Computed values

Within PBEsol, silver gold sulfide (AgAuS) (Fddd, no. 70) (-1.2% biaxial strain in the (001) plane) is found to have a volume of 20.1 Å3/atom.
Within PBE, 15R-SiC (R3m) is found to have a volume of 10.5 Å3/atom. In experiments on SiC (P3m1), the volume is 10.35 Å³/atom (diffraction).